{"compound": "tetragonal MnFeNi₆", "space_group": "P4/mmm", "system": "+2% (001) biaxial strain", "method": "WC", "density of electronic states g(E) within roughly 0.2 eV on either side of the Fermi level [states/eV per atom]": 0.744, "electron spin polarization in an energy window around E_F [%]": -39.61, "largest local magnetic moment (spin contribution) [μ_B]": 3.333}
{"compound": "trigonal CuGaOTe", "space_group": "P3m1", "method": "DFT-PBE", "density of electronic states g(E) within roughly 0.2 eV on either side of the Fermi level [states/eV per atom]": 0.490, "mean Fermi speed [10⁵ m/s]": 4.359}
{"compound": "L10 TiGa", "method": "DFT-PBEsol", "density of electronic states g(E) within roughly 0.2 eV on either side of the Fermi level [states/eV per atom]": 0.702, "mean Fermi speed [10⁵ m/s]": 4.234}
{"compound": "cubic manganese metal (Mn)", "space_group": "Im-3m", "system": "pressure: 9 GPa", "lab value": "Mn (α (A12), I-43m) at ambient pressure: ordered moment = 0.5 μB (for Mn, 24g1 site)", "method": "SCAN", "density of electronic states g(E) within roughly 0.2 eV on either side of the Fermi level [states/eV per atom]": 1.597, "mean Fermi speed [10⁵ m/s]": 3.133, "electron spin polarization in an energy window around E_F [%]": 54.17, "largest local magnetic moment (spin contribution) [μ_B]": 0.835}
{"compound": "Ag", "space_group": "Fm-3m", "system": "+1.5% uniaxial strain along [110]", "method": "DFT-PBEsol", "density of electronic states g(E) within roughly 0.2 eV on either side of the Fermi level [states/eV per atom]": 0.264, "mean Fermi speed [10⁵ m/s]": 14.14, "σ_uniaxial (tensile > 0) [GPa]": 0.290}
{"compound": "Ru2RhCoAl4", "space_group": "P4/mmm", "method": "DFT (LDA)", "remark": "doubtful", "density of electronic states g(E) within roughly 0.2 eV on either side of the Fermi level [states/eV per atom]": 0.507}
{"compound": "orthorhombic Fe₃PtPdNi", "space_group": "Pmm2", "method": "DFT-PBE", "density of electronic states g(E) within roughly 0.2 eV on either side of the Fermi level [states/eV per atom]": 0.608, "electron spin polarization in an energy window around E_F [%]": -48.81, "largest local magnetic moment (spin contribution) [μ_B]": 2.937}
{"compound": "C15 CaPt₂", "space_group": "Fd-3m", "system": "pressure: 1.5 GPa", "method": "AM05", "density of electronic states g(E) within roughly 0.2 eV on either side of the Fermi level [states/eV per atom]": 0.683}
{"compound": "double perovskite barium ferromolybdate", "space_group": "Fm-3m", "system": "pressure: 4 GPa", "lab value": "Ba2FeMoO6 (Fm-3m): ordered moment = 4.1 μB (for Fe, give or take 0.1, at 10 K, by neutron diffraction, on a powder)", "method": "DFT-PBE", "density of electronic states g(E) within roughly 0.2 eV on either side of the Fermi level [states/eV per atom]": 0.196, "electron spin polarization in an energy window around E_F [%]": -100, "largest local magnetic moment (spin contribution) [μ_B]": 3.565}
{"compound": "MoReSe₄", "system": "nanosheet, -1.6% in-plane uniaxial strain perpendicular to the shortest lattice vector", "method": "DFT-r2SCAN", "density of electronic states g(E) within roughly 0.2 eV on either side of the Fermi level [states/eV per atom]": 0.465}
{"compound": "Pb2ZrNbO6", "space_group": "P4/mmm", "system": "+2% biaxial strain in the (001) plane", "method": "LAK", "density of electronic states g(E) within roughly 0.2 eV on either side of the Fermi level [states/eV per atom]": 0.476}
{"compound": "trigonal MoSi₃C₄", "space_group": "P3m1", "system": "shear strain of +4.5% between the [11-20] and [1-100] directions", "method": "DFT-r2SCAN", "density of electronic states g(E) within roughly 0.2 eV on either side of the Fermi level [states/eV per atom]": 0.254, "E_strained − E_unstrained [meV per atom]": 9.236, "shear stress σ_s [GPa]": 6.274}
{"compound": "TiVS₄", "system": "nanosheet", "method": "DFT-PBE", "density of electronic states g(E) within roughly 0.2 eV on either side of the Fermi level [states/eV per atom]": 0.551, "electron spin polarization in an energy window around E_F [%]": 13.26}
{"compound": "rhombohedral InGaTe₃", "space_group": "R32", "method": "r2SCAN+SOC", "remark": "doubtful", "density of electronic states g(E) within roughly 0.2 eV on either side of the Fermi level [states/eV per atom]": 0.058}
{"compound": "rock-salt tin antimonide", "space_group": "Fm-3m", "system": "uniaxial strain ε = -1% along [111]", "method": "DFT-r2SCAN", "remark": "doubtful: the k-mesh, or the interpolation on it, may be too coarse", "density of electronic states g(E) within roughly 0.2 eV on either side of the Fermi level [states/eV per atom]": 0.404, "mean Fermi speed [10⁵ m/s]": 14.05}
{"compound": "orthorhombic HfMoTiN₃", "space_group": "Imm2", "method": "DFT-PBE", "density of electronic states g(E) within roughly 0.2 eV on either side of the Fermi level [states/eV per atom]": 0.402}